Computed values

1. 2H-molybdenum(IV) selenide: PBE+D3, Reuss's bound, as under hydrostatic pressure incompressibility 47 GPa [expt.: bulk modulus 45.7 GPa (2H, high-pressure X-ray diffraction)]
2. wolframite-type magnesium wolframate (space group P2/c): BEEF-vdW, under hydrostatic pressure incompressibility 129 GPa [expt.: bulk modulus 160 GPa (wolframite, powder, high-pressure x-ray diffraction)]
3. C15 TaV2 (space group Fd-3m): rVV10 incompressibility 199 GPa [expt.: bulk modulus 194 GPa (resonant ultrasound spectroscopy)]
4. tetragonal titanium dodecaberyllide: B3LYP incompressibility 130 GPa [expt.: bulk modulus 123 GPa]
5. BaZnF4 (barium zinc fluoride) (space group Cmc2_1): LDA, Reuss's bound, as under hydrostatic pressure incompressibility 61 GPa
6. Re2C (space group P6_3/mmc): r2SCANh incompressibility 441 GPa [expt.: bulk modulus 405 GPa (powder XRD under compression)]
7. L12 ZrRh3 (space group Pm-3m): DFT (LDA) incompressibility 256 GPa
8. wurtzite beryllium monoxide: PET-OMat, Reuss's bound at 300 K, on a structure that the potential relaxed and DFT didn't incompressibility 195 GPa [expt.: bulk modulus 224 GPa (room temperature or extrapolated to static limit)]
9. B1 strontium monoselenide: PET-OMAD, Reuss's bound at 300 K, on a structure that the potential relaxed and DFT didn't incompressibility 41 GPa [expt.: bulk modulus 45 GPa (powder, high-pressure X-ray diffraction)]
10. Mg3Al2Si3O12 (space group Ia-3d): MS2 incompressibility 174 GPa [expt.: bulk modulus 173 GPa (pyrope garnet, adiabatic)]
11. diopside (CaMgSi2O6) (space group C2/c): SCAN incompressibility 117 GPa [expt.: bulk modulus 114 GPa (298 K, adiabatic)]
12. dimorphite (tetraarsenic trisulfide): PBE+D3 incompressibility 12 GPa [expt.: bulk modulus 17 GPa (dimorphite, isothermal, static compression)]
13. hP12-tungsten diboride (space group P6_3/mmc): DFT-r2SCAN incompressibility 337 GPa [expt.: bulk modulus 349 GPa (powder, ultrasonic)]
14. monoclinic Cu6Sn5: DFT (LDA) incompressibility 107 GPa [expt.: bulk modulus 84.4 GPa (ultrasonic pulse-echo)]
15. ScF3 (space group Pm-3m): DFT-PBE incompressibility 90 GPa [expt.: bulk modulus 60 GPa (powder, high-pressure diffraction in silicone oil)]
16. Cd2SiO4 (cadmium orthosilicate) (space group Fddd): optB86b-vdW, Reuss's bound, as under hydrostatic pressure incompressibility 115 GPa [expt.: bulk modulus 119.5 GPa (by diffraction, on a single crystal)]
17. LuNi2B2C (space group I4/mmm): B3LYP incompressibility 183 GPa
18. diaspore (aluminium oxide hydroxide): PBEsol, Reuss's bound at 300 K, on the crystal relaxed again in that incompressibility 154 GPa [expt.: bulk modulus 145.3 GPa (ultrasonics by Haussühl)]
19. A15 trimolybdenum silicide (space group Pm-3n): vdW-DF-cx incompressibility 265 GPa
20. portlandite (calcium dihydroxide): r2SCAN, Reuss's bound, as under hydrostatic pressure incompressibility 34 GPa [expt.: bulk modulus 32.4 GPa (trigonal portlandite (brucite group), single crystal, Brillouin spectroscopy)]
21. kagome metal CsTi3Bi5: r2SCAN, Reuss's bound, as under hydrostatic pressure incompressibility 19 GPa
22. rock-salt CaO (space group Fm-3m): r2SCAN0 incompressibility 122 GPa [expt.: bulk modulus 110 GPa (rocksalt (B1), approximate value)]
23. 1T-TiSe2 (space group P-3m1): PBE+D3 incompressibility 44 GPa
24. PdCrO2 delafossite: r2SCAN, Reuss's bound, as under hydrostatic pressure incompressibility 179 GPa
25. alpha-Fe2O3 (space group R-3c): rev-vdW-DF2 incompressibility 174 GPa [expt.: bulk modulus 225 GPa (hematite, isothermal)]
26. D024 TiNi3: r2SCAN0 incompressibility 230 GPa
27. orthorhombic CaZrO3 (space group Pnma): r2SCAN+D3 incompressibility 167 GPa [expt.: bulk modulus 154 GPa]
28. rutile-type manganous fluoride: r2SCANh incompressibility 99 GPa [expt.: bulk modulus 88.3 GPa (rutile, single crystal, 293 K, from measured elastic constants, ultrasonic light diffraction)]
29. ilmenite-type magnesium metasilicate: BLYP incompressibility 181 GPa [expt.: bulk modulus 212 GPa (ilmenite, Brillouin scattering)]
30. KNbO3 (space group Pm-3m): r2SCAN+D3 incompressibility 199 GPa [expt.: KNbO3 (perovskite, Amm2): bulk modulus 138 GPa]
31. calcite-type zinc(II) carbonate: vdW-DF3-opt2, Reuss's bound, as under hydrostatic pressure incompressibility 122 GPa [expt.: bulk modulus 124 GPa]
32. chalcopyrite AgGaS2 (space group I-42d): rev-vdW-DF2 incompressibility 65 GPa [expt.: bulk modulus 60 GPa (chalcopyrite)]